First-principles data

Pb2Ta2O7 (space group C2/c) | r2SCAN+rVV10 | net magnetization 0.00 μB/atom
mercury cadmium beryllium telluride (Hg2CdBe3Te6) (space group I-42d) | r2SCAN+rVV10 | net magnetization 0.00 μB/atom
Ti2CS (space group P63/mmc) | DFT-r2SCAN | computed energy gap 0.00 eV [experiment: band gap = 0 eV (MAX phase, a metal, no gap)]
yttrium germanide (YGe) (space group Pnma) | DFT-PBEsol | heat of formation -0.97 eV atom⁻¹
Ba2AgAsSe (space group P63/mmc) | DFT-HSE06 | net magnetization 0.00 μB/atom
ReSb5O12(SO4)4 (space group P-1) | r2SCAN+rVV10 | net magnetization 0.00 μB/atom
lanthanum mercury antimonide (LaHgSb) (space group Cmcm) | r2SCAN+D4 | shear modulus μ 19 GPa | E-modulus 49 GPa
orthorhombic TiNiSi | DFT-r2SCAN | B_0 187 GPa
ordered TaCoGe0.5Si0.5 (space group I-42d) | DFT-r2SCAN | shear modulus μ 121 GPa | E-modulus 305 GPa
tungsten molybdenum nitride (W8Mo2N11) (space group Cmmm) | DFT-r2SCAN | heat of formation -0.40 eV atom⁻¹
ScOF (space group P4/mmm) | r2SCAN+rVV10 | average volume per atom 12.2 Å3/atom [experiment: ScOF (P21/c): volume = 11.46 Å³/atom (diffraction)]
SiO2 (space group C2/m) | BEEF-vdW | net magnetization 0.00 μB/atom
MnP2O7 (space group Cmcm) | r2SCAN+U | average volume per atom 12.1 Å3/atom
intermetallic FeIr4 (space group I4/m) | DFT-r2SCAN | B_0 320 GPa
terbium cobalt germanide (TbCoGe2) (space group Cmcm), (130) surface, non-spin-polarized | DFT-r2SCAN | surface energy γ 1.37 J/m^2
RbSbO2 (space group C2/c) | r2SCAN+rVV10 | average volume per atom 20.2 Å3/atom
ordered LaSe0.5S0.5 (space group R-3m) | DFT-r2SCAN | average volume per atom 27.0 Å3/atom
BaMo2O5F4 (space group P21) | r2SCAN+rVV10 | B_0 43 GPa
intermetallic Tb4TaAl12 (space group Im-3m) | DFT-r2SCAN | B_0 85 GPa
Gd3Lu4ScH8O8 (space group P1) | DFT-r2SCAN (remark: the magnetic order is undecided) | largest local moment 6.84 Bohr magnetons | μ_0M 0.26 T | energy of the lowest non-ferromagnetic order relative to the ferromagnetic state -2 meV per magnetic atom
GdAg8In7Te12Se4 (space group P1) | r2SCAN+rVV10 (remark: the magnetic order is undecided) | net magnetization 0.22 μB/atom
intermetallic LaPt3Be2 (space group P6/mmm) | DFT-PBEsol | heat of formation -0.95 eV atom⁻¹
SrAu2F8 (space group P2/c) | r2SCAN+rVV10 | sliding barrier ΔE_slide 2.02 meV Å⁻² | energy barrier for interlayer sliding at the more resistant gap if two exist 2.02 meV Å⁻²
TlBa2LaHf4O12 (space group Pm) | DFT-r2SCAN | STH binding energy 0.30 eV | STH level depth 1.11 eV